First-principles data

| compound | symmetry | system | method | remark | result | lab value |
|---|---|---|---|---|---|---|
| face-centered cubic copper(111) slab | - | 8.4 Å film | RPBE | - | work function 4.59 eV | work function = 4.9 eV (single crystal, (111) face, photoemission) |
| titanium diselenide | - | two-dimensional crystal | RPBE | - | work function 5.27 eV | - |
| Mg2Bi | Amm2 | - | PET-MAD-S 1.6 (machine-learned potential) | - | volume 25.6 Å³ per atom | - |
| h-ZrRuP | P-62m | - | PBEsol | - | lattice constant a 6.412 Å; lattice constant c 3.772 Å; density 8.282 g/cm³; mean distance to the nearest neighbour 2.527 Å; shortest distance between two atoms 2.451 Å | a = 6.459, c = 3.778 Å (Fe2P type, 298 K) |
| trigonal PdPtRb4C4(11-20) slab | P-3m1, no. 164 | 8.0 Å film | revPBE | - | electron affinity 1.02 eV | - |
| rock-salt silicon carbide | - | carbon-site boron (B_C), 1 in 27 | PBE | - | density of states within about 0.4 eV of the Fermi level 0.154 states/eV per atom | - |
| rhombohedral CoMnS2 | R-3m, no. 166 | - | MACE-MPA-0 (machine-learned potential) | - | bulk modulus 82 GPa | - |
| Zn4S3Se | Amm2 | neutral Zn vacancy (next to 2 S and 2 Se), 48-atom cell | r2SCAN | - | calculated widest gap near the Fermi level 2.278 eV; calculated gap between filled and empty levels 0.000 eV | - |
| trigonal Ga3Pt2 | P-3m1, no. 164 | neutral missing gallium atom (V_Ga) (11-fold site), 30-atom cell, Pt-rich | r2SCAN | - | formation energy 0.21 eV | - |
| monoclinic NbTaC2(100) slab | C2/m, no. 12 | 17.8 Å film | RPBE | - | density of states within about 0.2 eV of the Fermi level 0.288 states/eV per atom | - |
| β-Ge3N4 | P63/m | neutral Ge vacancy, 28-atom cell | PBEsol | - | net spin moment of the cell 4.001 μB | - |
| stishovite (SiO2) | P42/mnm | (001) surface, 6.7 Å film | PBEsol | - | ionization energy 6.79 eV | SiO2 (amorphous): ionisation energy = 9.4 eV |
| 1H-CaAlSi | P-6m2 | (11-20) surface, 10.5 Å film | PBE+D3 | - | density of states within about 0.2 eV of the Fermi level 0.444 states/eV per atom | - |
| rhombohedral Al2CS | R3m, no. 160 | sulfur-site phosphorus (P_S), 1 in 7 | rVV10 | - | calculated widest gap near the Fermi level 1.208 eV; calculated gap between filled and empty levels 0.000 eV | - |
| orthorhombic molybdenum tetraboride | Immm, no. 71 | neutral hydrogen in an interstitial position (H_i), 40-atom cell | revPBE | - | density of states within about 0.4 eV of the Fermi level 0.110 states/eV per atom | - |
| B2 YRh | Pm-3m | - | PET-MAD-S 1.6 (machine-learned potential) | - | volume 19.9 Å³ per atom | volume = 19.77 Å³/atom (diffraction) |
| tetragonal Co2SrAs2 | I4/mmm, no. 139 | - | PBE | - | lattice constant a 3.978 Å; lattice constant c 11.61 Å | a = 3.955 Å (single crystal, single-crystal XRD) |
| hexagonal AuLuGe(11-20) slab | P63mc, no. 186 | 6.5 Å film | LDA | - | surface energy 1.60 J/m² | - |
| zinc-blende BiTl(110) slab | - | 12.4 Å film | PBE | - | surface energy 0.20 J/m² | - |
| rhombohedral GeBi2Te4 | R-3m, no. 166 | - | rev-vdW-DF2 | - | lattice constant a 4.359 Å; lattice constant c 41.44 Å; density 7.314 g/cm³; mean distance to the nearest neighbour 3.047 Å; mean spacing of the layers 13.81 Å | a = 4.322 Å (trigonal), density = 7.512 g/cm³ (trigonal, X-ray density) |
| tetragonal hafnium oxide(100) slab | - | 5.3 Å film | HSE06@PBE | - | electron affinity 1.62 eV | HfO2 (phase not stated): electron affinity = 2.5 eV |
| trigonal Sn2CuAu | P-3m1, no. 164 | - | PBEsol | without LO-TO splitting | highest zone-center phonon 213 cm⁻¹ | - |
| trigonal Al3Ga3P2As4 | P3m1, no. 156 | - | r²SCAN+D3(BJ) | doubtful: it includes the strain energy of another functional's geometry | formation energy -0.54 eV per atom | - |
| Sn | P63/mmc | (0001) surface, 22.6 Å film, hydrogen-capped | PBEsol | - | distance between the film's outermost nuclei other than H 19.70 Å; shortest distance between two atoms other than H 2.813 Å | - |
| cubic BaF2 | Fm-3m | (111) surface, 14.5 Å film | r2SCAN | doubtful: it includes the strain energy of another functional's geometry | surface energy 0.35 J/m² | surface energy = 0.28 J/m² ((111) face, extrapolated to 0 K, cleavage or contact angle) |
| ZrTiO4 | P21 | (001) surface, 10.3 Å film | r2SCAN | - | electron affinity 1.39 eV | - |
| boron antimonide | - | thin film exposing the (110) face, about 8 Å thick, with P for the outermost Sb | PBEsol | - | electron affinity 4.80 eV | - |
| Ta2VC3 | I4/mmm | neutral C vacancy (next to 5 Ta and 1 V), 30-atom cell, from the pure elements | PBEsol | - | formation energy 0.45 eV | - |
| hexagonal Bi3AuGa2(11-20) slab | P6/mmm, no. 191 | 8.2 Å film | PBE | doubtful | density of states within about 0.2 eV of the Fermi level 0.400 states/eV per atom | - |
| WMo3S6Se2 | P-6m2 | neutral S vacancy (site 2 of 3), 36-atom cell, from the pure elements | MACE-MPA-0+D3(BJ) (machine-learned potential) | - | formation energy 3.01 eV | - |
| trigonal CSi3(11-20) slab | P3m1, no. 156 | 5.1 Å film | PBEsol | - | surface energy 0.99 J/m² | - |
| TaW2 | Fmmm | (001) surface, 6.8 Å film | PW91 | doubtful: it includes the strain energy of another functional's geometry | surface energy 3.42 J/m² | - |